First-principles data

ordered W0.5Mo0.5O3 (No. 103), neutral antisite Mo on the W sublattice, 32-atom cell, from the pure elements
functional: LDA
remark: doubtful: it includes the strain energy of another functional's geometry
formation energy: 1.10 eV

InSc5N6 (No. 65), neutral vacant Sc site (site 3 of 3), 24-atom cell
functional: r2SCAN0
remark: doubtful
net spin moment of the cell: 1 μB

Pd4NaKO6 (No. 160)
functional: PBE
energy of mixing from KPd2O3 and NaPd2O3 in the R-3m structure: 11.65 meV/atom

WHfN2 (No. 143), neutral vacant W site (6-fold site), 36-atom cell, from the pure elements
functional: LDA
remark: doubtful: it includes the strain energy of another functional's geometry
formation energy: 3.61 eV

NiCoFe6B8 (No. 5)
functional: LDA
net magnetic moment: 0.48 μB per atom

MoPI (P63mc), Te substituting for I, 1 in 8
functional: rev-vdW-DF2
substitution energy: -0.27 eV

niobium phosphide (NbP) (No. 109), Hf replacing Nb, 1 in 18
functional: r²SCAN
substitution energy: -0.25 eV

Ta3Ge5Si (No. 5)
functional: PET-OMat-S (machine-learned potential)
formation energy: -0.26 eV per atom

NiTiGe2, (110) film, about 10 Å thick (on the ordered crystal's own axes)
functional: PBEsol
work function: 4.55 eV

Al4InAs4Sb (No. 44)
functional: LDA
volume: 24.5 Å³ per atom

BaAg2As2 (I4/mmm), (100) surface, 9.0 Å film
functional: PBEsol
surface energy: 0.75 J/m²

MnP-type FeP (Pnma), neutral N interstitial, 32-atom cell
functional: r²SCAN
density of states within about 0.4 eV of the Fermi level: 0.236 states/eV per atom
spin polarisation near the Fermi level: -1.53 %
net spin moment of the cell: 0.461 μB
largest spin moment on one atom: 1.035 μB

germanium dioxide (GeO2), (100) film, about 11 Å thick, with Se for the outermost O
functional: PBEsol
remark: doubtful
density of states within about 0.2 eV of the Fermi level: 0.096 states/eV per atom

(110) Heusler SnCo2Ti surface, 6.4 Å film
functional: r²SCAN
remark: doubtful: it includes the strain energy of another functional's geometry
surface energy: 2.03 J/m²

(100) PdCo6 surface (No. 12), 11.7 Å film
functional: MEAM (force field)
surface energy: 2.33 J/m²

ScInAl2O6 (R3)
functional: revPBE
calculated band gap: 3.43 eV

(100) Co2CaP2 surface (No. 139), 3.8 Å film
functional: LDA
density of states within about 0.2 eV of the Fermi level: 0.916 states/eV per atom
largest spin moment on one atom: 0.000 μB

(100) AlCu2N2I surface (No. 119), 3.8 Å film
functional: PBE
mean distance to the nearest neighbour: 2.037 Å
distance between the film's outermost nuclei: 4.684 Å
shortest distance between two atoms: 1.847 Å

Cu2WP2Cl2, neutral Cl vacancy in a sheet, 28-atom cell
functional: r²SCAN
net spin moment of the cell: 1 μB
largest spin moment on one atom: 0.336 μB

Heusler AlRu2Nb, neutral vacant Nb site, 32-atom cell
functional: r²SCAN
mean outward shift of the defect site's first shell of neighbours: -0.006 Å
largest shift of a host atom: 0.043 Å

ordered Si0.25Ge0.75O2 (No. 5)
functional: HSE06
remark: doubtful: it includes the strain energy of another functional's geometry
energy of mixing from SiO2 and GeO2 in the P41212 structure: 5.107 meV/atom

Bi3SbTe3Se3, sheet
functional: PBEsol
ionization potential: 5.33 eV

SnTiS2Se2 (No. 10), sheet, 1 layer
functional: PBE+D3(BJ)
formation energy: -0.68 eV per atom

3R-NbS2 (R3m), sheet, 3 layers
functional: LDA
density of states within about 0.2 eV of the Fermi level: 0.905 states/eV per atom

2H-tungsten disulfide, sheet, 4 layers
functional: rev-vdW-DF2
calculated band gap: 1.12 eV
experimental value: WS2 (P63/mmc): optical gap 2.1 eV (monolayer)

BiSbTe3 (R3m), sheet, 3 layers
functional: r2SCAN+rVV10
remark: doubtful
electron affinity: 4.42 eV

ordered BiBr1.5I1.5 (No. 8), sheet, 1 layer
functional: PBE
remark: doubtful: it includes the strain energy of another functional's geometry
formation energy: -0.78 eV per atom

BiIn2Au3 (No. 12)
functional: PBEsol+D3(BJ)
density of states within about 0.2 eV of the Fermi level: 0.396 states/eV per atom

VTaN2 (No. 44)
functional: MACE-MPA-0 (machine-learned potential)
bulk modulus: 315 GPa

Ta3CN2 (Cm)
functional: SevenNet-l3i5 (machine-learned potential)
formation energy: -0.86 eV per atom

(11-20) ilmenite-type magnesium metagermanate surface, 4.9 Å film
functional: HSE06@PBE
calculated smallest direct gap: 4.622 eV
experimental value: bulk MgGeO3 (Pbca): optical gap 5.68 eV (polycrystal, 295 K, diffuse reflectance)

MoW3S5Se3 (No. 156), neutral Cu interstitial, 36-atom cell
functional: GFN1-xTB (tight binding)
calculated widest gap near the Fermi level: 0.651 eV
calculated gap between filled and empty levels: 0.000 eV